compound, space group, system, expt., method, remark, result
Ti₂FeCoSb₂, I4̄2d, "neutral vacant Ti site, 24 atoms/cell", -, r2SCAN meta-GGA, doubtful, electronic density of states near the Fermi level (within about 0.4 eV) 0.409 states/eV per atom; spin polarisation in the vicinity of the Fermi level -45.69 %; net magnetic moment of the simulation cell (spin only) 7.517 μ_B; largest atomic spin magnetic moment 2.679 μ_B
CoNi3Si8, Fmmm, "As substituting for Si, 1 in 16", -, r2SCAN meta-GGA, -, substitution energy 1.21 eV
La₆InSn₂, P6̄2m, -, -, r2SCAN meta-GGA, -, cell volume per atom 34.0 Å^3/atom
SrH2PbO2Br2, Cm, "(010) surface, 8.1 Å film", -, TM, doubtful: it includes the strain energy of another functional's geometry, surface formation energy 0.51 J/m^2
Sr4BiTe3, Pm-3m, -, -, HSE06 hybrid DFT, -, electronic density of states near the Fermi level (within about 0.4 eV) 0.462 states/eV per atom
A15 V₃Pt, -, -, volume = 13.89 Å³/atom (diffraction), HSE03, -, cell volume per atom 13.5 Å^3/atom
Ru2ZnO6, P42/mnm, -, -, MACE-MPA-0 (machine-learned potential), -, heat of formation -1.16 eV/atom
triiron aluminide (Fe₃Al), I4/mmm, "(100) slab, 8.0 Å thick", -, r2SCAN meta-GGA, -, net magnetic moment μ 1.85 μB per atom
tantalum(IV) oxide (TaO₂), I4₁/a, "Nb substitutional on Ta, 1 in every 8 substituted", -, PBEsol+DMFT, -, maximum long-time d-shell magnetic moment in the paramagnetic phase 0.033 μ_B; largest instantaneous d-shell moment m_inst 1.395 μ_B
SrGa₆, P4/mmm, "neutral vacant Ga site (5-fold site), 28-site supercell, μ_Ga at the Ga-rich limit", -, GGA-PBEsol, -, formation energy 1.00 eV
Zn4Se3Te, Amm2, "Bi substituting for Te, 1 in 4", -, AK13, doubtful, theoretical max. energy gap near EF 1.152 eV
RbAlSbH, R3m, "(11-20) surface, 13.1 Å film", -, r2SCAN meta-GGA, -, E_vac − E_CBM 2.45 eV